Computed values

| Compound | Symmetry | Functional | Result | observed |
|---|---|---|---|---|
| ScCu2 | I4/mmm | DFT (LDA) | unit-cell parameter a 3.212 Å; unit-cell edge length c 8.117 Å | - |
| rock salt cadmium oxide | - | DFT-PBE | unit-cell parameter a 4.767 Å | a = 4.695 Å (rock salt, X-ray diffraction) |
| half-Heusler lithium zinc nitride | - | HSEsol | unit-cell parameter a 4.822 Å | a = 4.89 Å (C1 type, ordered) |
| Pb2NbO2(SeO3)2Cl | P2_1 | SCAN | unit-cell parameter a 8.582 Å; b lattice parameter 5.420 Å; unit-cell edge length c 10.767 Å; unit-cell angle β 112.05 degrees | - |